Q: What does rev-vdW-DF2 give for Mn substituting for Fe (next to 2 Co, 4 Fe and 6 Ni) in Fe2CoNi2 (Cm) (25% Mn) (remark: doubtful: the average over energy may be far from the value at the Fermi level itself, and can even change the other way)?
A: The density of states within about 0.4 eV of the Fermi level is 1.221 states/eV per atom.

Task: estimate the DFT-LDA result for InB5N6 (#8).
Answer: calculated widest gap near the Fermi level 2.338 eV and calculated gap between filled and empty levels 2.338 eV

Q: What does DFT (PBEsol) give for S substituting for N (site 2 of 2) in β-Si3N4 (P63/m) (1 in 16)?
A: The substitution energy is 5.2 eV.

Task: estimate the LAK result for the tetragonal BaO2(0 0 1) surface (6.8 Å thick layer) (remark: doubtful: it includes the strain energy of another functional's geometry).
Answer: surface energy 0.4 J/m2

Task: estimate the PET-OMat-S (machine-learned potential) result for V_Se⁰ (site 1 of 5) in Mo2W2S3Se5 (#156) (36-atom supercell, referenced to the pure elements) (remark: doubtful: it includes the strain energy of another functional's geometry).
Answer: formation energy 2.8 eV

Task: estimate the MACE-MPA-0 (machine-learned potential) result for Ba substituting for Sr in Sr2ZrTiO6 (I4/m) (1 in 6).
Answer: substitution energy 0.3 eV

Q: What does vdW-DF give for V_Se⁰ (next to 1 Ta and 2 W) in a sheet of WTaSe4 (36-atom host supercell)?
A: The density of states within about 0.4 eV of the Fermi level is 0.461 states/eV per atom.

Task: estimate the MACE-MPA-0 (machine-learned potential) result for the Al4InP3As2(1 0 0) surface (#44) (8.0 Å thick layer).
Answer: surface energy 0.7 J/m2

Q: What does DFT (PBEsol) give for La_Ca in CaF2 (#225) (on 1 of 8 sublattice sites)?
A: The net spin moment of the cell is 0.926 μB and the largest spin moment on one atom is 0.192 μB.

Q: What does DFT (PBE) give for a (100)-oriented film of ordered RuGe0.5Si0.5 (around 10 angstroms thick, outermost germanium swapped out for lead)?
A: The mean distance to the nearest neighbour is 2.463 Å, the height between the outermost atoms is 9.373 Å and the distance from a replaced site to the nearest atom of the rest of the film is 2.806 Å.

Q: What does DFT (PBE) give for the (001) surface of HfTi2N3 (Immm) (9.3 Å film)?
A: The mean distance to the nearest neighbour is 2.109 Å, the distance between the film's outermost nuclei is 7.696 Å and the shortest distance between two atoms is 2.039 Å.

Task: estimate the PBE+D4 result for a (110)-oriented film of GaN (thickness ≈ 11 Å).
Answer: electron affinity 4.2 eV

Task: estimate the DFT-LDA result for In3ScTe4 (#121).
Answer: elastic constant C11 45.98 GPa, elastic constant C12 14.29 GPa, elastic constant C13 24.07 GPa, elastic constant C33 70.87 GPa and elastic constant C44 -3.79 GPa

Q: What does DFT (PBE) give for Sc_Zr in ordered Zr0.5Ti0.5Si2 (#22) (on 1 of 6 sublattice sites)?
A: The substitution energy is 0.6 eV.

Q: What does PET-MAD-S 1.6 (machine-learned potential) give for the WNbSi4(1 0 0) surface (#12) (8.0 Å thick layer)?
A: The surface energy is 2.0 J/m2.

Q: What does DFT (PBEsol) give for the PtRu(11-20) surface (#187) (6.9 Å thick layer)?
A: The work function is 5.1 eV.

Task: estimate the DFT (PBE) result for the (010) surface of Sn2Ge2C (Cm) (3.9 Å film).
Answer: electron affinity 3.9 eV

Task: estimate the HSEsol result for MgO.
Answer: calculated band gap 6.4 eV
When MgO (Fm-3m) is measured, the band gap is 7.8 eV.

Q: What does DFT (PBE) give for Rh_Ru in marcasite-type RuP2 (#58) (on 1 of 8 sublattice sites)?
A: The lattice constant a is 5.149 Å, the lattice constant b is 5.914 Å, the lattice constant c is 2.904 Å, the mean distance from the doped site to its 6 nearest neighbours is 2.393 Å and the change in volume per atom is 0.208 %.

Q: What does r2SCAN+rVV10 give for the VScB2(0 1 0) surface (#11) (4.6 Å thick layer) (remark: doubtful: it includes the strain energy of another functional's geometry)?
A: The surface energy is 2.8 J/m2.

Task: estimate the DFT (PBE) result for anatase-type ZrO2 (#141).
Answer: formation energy -3.5 eV/atom
In the lab, ZrO2 (monoclinic, P21/c) shows a formation enthalpy of -261.5 kcal/mol (298 K).

Q: What does DFT (PBE) give for the tetragonal ZrOS(1 0 0) surface (#129) (7.2 Å thick layer)?
A: The ionization potential is 5.9 eV.

Task: estimate the DFT-LDA result for a two-dimensional (2D) nanosheet of SnPbO2 (#129) (1L) (remark: doubtful).
Answer: electron affinity 3.2 eV

Q: What does PBE+D3(BJ) give for a two-dimensional (2D) nanosheet of ZnTa2S4 (#164) (1L)?
A: The electron affinity is 5.2 eV.

Q: What does HSE06 hybrid DFT give for the (110) surface of stishovite (SiO2) (P42/mnm) (15.0 Å film)?
A: The calculated band gap is 5.6 eV.
As measured, bulk SiO2 (P42/mnm) has an optical gap of 8.75 eV (single crystal, 290 K, optical absorption threshold).

Task: estimate the DFT (PBEsol) result for the In3P2As(1 0 0) surface (#44) (6.3 Å thick layer).
Answer: surface energy 0.7 J/m2

Task: estimate the AM05 result for Al4Ga4N4As3P (#160).
Answer: density of states within about 0.4 eV of the Fermi level 0.130 states/eV per atom

Task: estimate the r2SCAN meta-GGA result for Al2ScYN4 (#47).
Answer: hole mass (harmonic mean over directions) 0.391 m_e

Task: estimate the PBE0@PBE result for the ZnMgSSe(11-20) surface (#156) (6.0 Å thick layer).
Answer: electron affinity 2.7 eV

Task: estimate the DFT (PBEsol) result for the ordered Bi2S1.5Te1.5(0 1 0) surface (#8) (4.2 Å thick layer).
Answer: mean distance to the nearest neighbour 2.658 Å, distance between the film's outermost nuclei 4.448 Å and shortest distance between two atoms 2.503 Å

Q: What does PET-OMat-S (machine-learned potential) give for the (100) surface of FeCoNi (C2/m) (18.1 Å film)?
A: The surface energy is 2.0 J/m2.

Q: What does DFT (PBE) give for N substituting for P (next to 4 In) in In3Al3P2Sb4 (P3m1) (1 in 6)?
A: The lattice constant a is 4.337 Å, the lattice constant c is 21.45 Å, the mean distance from the doped site to its 4 nearest neighbours is 2.298 Å and the change in volume per atom is -2.489 %.